Computed values

| crystal | space group | case | experiment | theory | remark | ionization potential [eV] |
|---|---|---|---|---|---|---|
| GaCuSSe(010) | Cc | 7.7 Å slab | - | PBEsol | - | 5.27 |
| Bi2Sb2SeSTe4 | Cm | isolated sheet, 1L nanosheet | - | optB88-vdW | doubtful | 6.05 |
| SbGaSe<sub>2</sub>Te | R3m | two-dimensional structure, thickness 1 layer | - | PBEsol+D3(BJ) | doubtful | 4.47 |
| AlBN<sub>2</sub>(11-20) | R3m | 11.4 Å slab | - | r2SCAN | doubtful: the cells may differ in a second way, such as a distortion that only some of them made, so their differences needn't come from the stated change | 5.32 |
| ZnCdTe<sub>2</sub> | - | (110) slab, thickness ~9 Å, S replacing the outermost Te atoms | - | PBEsol | - | 5.52 |
| PtSnSSe<sub>3</sub> | - | two-dimensional structure | - | HSE03 | doubtful | 6.06 |
| aluminum tantalate(110) | C2/m | 10.9 Å slab | - | PBE | - | 6.99 |
| beta-gallium(III) oxide(100) | C2/m | 11.9 Å slab | - | r2SCAN | - | 7.32 |
| Al2NP | P3m1 | (11-20) surface, 3.5 Å film | - | PBE | - | 5.70 |
| MoSSe | P-3m1 | sheet, 3 layers | - | PBE0@PBE | doubtful | 5.88 |
| AlGa<sub>2</sub>PAs<sub>2</sub>(010) | Imm2 | 6.0 Å slab | - | LDA | - | 5.53 |
| CuPt-ordered AlInP<sub>2</sub>(11-20) | R3m | 4.1 Å slab | - | LAK | - | 6.10 |
| titanium dioxide(B) | C2/m | (001) surface plane, 12.4 Å slab | TiO2 (P42/mnm): ionisation energy 7.36 eV (single crystal, (001) face, photoelectron spectroscopy) | r2SCAN | - | 7.22 |
| Pb<sub>2</sub>SSe(11-20) | R-3m | 8.5 Å slab | - | r2SCAN | - | 4.80 |
| MgGeO<sub>2</sub>(001) | Pnma | 10.1 Å slab | - | PBE0@PBE | - | 6.31 |
| CdSb | Pbca | (001) surface, 8.7 Å film | - | PBE | - | 4.46 |